Simulation summary

Rh3 Y4 (space group I4̄3d) was studied in DFT (r2SCAN), where its volume per atom equals 22.5 Å³/atom.
Within DFT (r2SCAN), CrNi (space group P4/mmm) is found to have a volume per atom of 11.7 Å³/atom.
Within DFT (r2SCAN), Cu2 Dy1 O4 Tm1 (space group P3̄m1) is found to have a volume per atom of 14.9 Å³/atom.
La1 Mg4 Pd1 (space group Pmma) was studied in DFT (r2SCAN), where its volume per atom equals 23.8 Å³/atom.
Within DFT (r2SCAN), Ga4 Mg1 Yb1 (space group P6̄m2) is found to have a volume per atom of 18.9 Å³/atom.
Within DFT (r2SCAN), In3 K4 O8 Ru1 (space group R3̄m) is found to have a volume per atom of 14.1 Å³/atom.
Within DFT (r2SCAN), Ni1 Pt5 (space group C2/m) is found to have a volume per atom of 14.7 Å³/atom.
Experiment gives SrMgF4 (P21) a volume of 13.31 Å³/atom (298 K, diffraction). Within DFT (r2SCAN), SrMgF4 (space group Cmc21) is found to have a volume per atom of 13.3 Å³/atom.
Within DFT (r2SCAN), Ag2 Cs1 F7 Hg2 (space group I4/mmm) is found to have a volume per atom of 17.9 Å³/atom.
LaPdAlSi2 (space group I-4m2) was studied in DFT (r2SCAN), where its volume per atom equals 18.4 Å³/atom.
Within r²SCAN+U, Ba2 Cr2 F11 K1 (space group I4/mmm) is found to have a volume per atom of 16.5 Å³/atom.
Br6 K2 Na1 Rh1 (space group P2₁/c) was studied in r²SCAN+rVV10, where its volume per atom equals 28.5 Å³/atom.
CaMg14Ti (space group P-6m2) was studied in DFT (r2SCAN), where its volume per atom equals 23.3 Å³/atom.
Cl6 Li2 Sb1 Tl1 (space group R3̄) was studied in r²SCAN+rVV10, where its volume per atom equals 27.7 Å³/atom.
Within r²SCAN+U+rVV10, Cl12 Mn5 V1 (space group C2/m) is found to have a volume per atom of 22.6 Å³/atom.
Sc1 Ti1 Zr4 (space group C2/c) was studied in DFT (r2SCAN), where its volume per atom equals 22.6 Å³/atom.
Within r²SCAN+U, CuPdO2 (space group Pmmm) is found to have a volume per atom of 11.7 Å³/atom.
F5 Sb1 Tl2 (space group Cmcm) was studied in r²SCAN+rVV10, where its volume per atom equals 17.9 Å³/atom.
Within r²SCAN+U+rVV10, Al1 Cl6 V1 (space group C2/c) is found to have a volume per atom of 22.6 Å³/atom.
La1 Mg2 Ni2 (space group C2/m) was studied in DFT (r2SCAN), where its volume per atom equals 20.4 Å³/atom.
Within r²SCAN+rVV10, As2 Br3 Ca6 P1 (space group C2/m) is found to have a volume per atom of 27.4 Å³/atom.
H2 Ho1 O4 Tm1 (space group Pm) was studied in DFT (r2SCAN), where its volume per atom equals 10.6 Å³/atom.
Ce1 In4 Pt1 (space group Cmcm) was studied in DFT (r2SCAN), where its volume per atom equals 23.8 Å³/atom.
Br6 Cr1 In2 Rb1 (space group P2₁/c) was studied in r²SCAN+U+rVV10, where its volume per atom equals 32.0 Å³/atom.
Within r²SCAN+rVV10, Cl9 Cs3 Gd2 (space group R3̄c) is found to have a volume per atom of 31.6 Å³/atom.
Within DFT (r2SCAN), Al3 Cu2 Fe1 Hf1 Zr2 (space group Amm2) is found to have a volume per atom of 16.3 Å³/atom.
At1 Ba1 Cl1 (space group Pnma) was studied in r²SCAN+rVV10, where its volume per atom equals 35.8 Å³/atom.
Al1 Au1 Ti1 Zn1 (space group Pmmm) was studied in DFT (r2SCAN), where its volume per atom equals 15.6 Å³/atom.
Within DFT (r2SCAN), C1 Cr1 Ge1 V1 (space group P3̄m1) is found to have a volume per atom of 11.9 Å³/atom.
Within DFT (r2SCAN), ScNiIrSi3 (space group I4/mmm) is found to have a volume per atom of 15.0 Å³/atom.
Co1 Gd1 O6 Te1 (space group P3̄1c) was studied in r²SCAN+U, where its volume per atom equals 12.1 Å³/atom.
Within DFT (r2SCAN), Au1 Ga1 Y1 (space group P6̄m2) is found to have a volume per atom of 20.7 Å³/atom.